Simulation summary

wurtzite SiC, sheared by +3% between the [1-100] and [11-20] axes by DD-r2SCANH => calculated lowest direct band-gap energy E_dir 5.337 eV [experiment: unstrained SiC (cubic, F-43m): smallest direct gap 6.0 eV (300 K)]
HgMoO4 (#15), +0.8% uniaxial strain parallel to [100] by r2SCAN meta-GGA => V/N 13.8 A^3/atom [experiment: unstrained HgMoO4 (C2/c): volume 13.58 Å³/atom (diffraction)]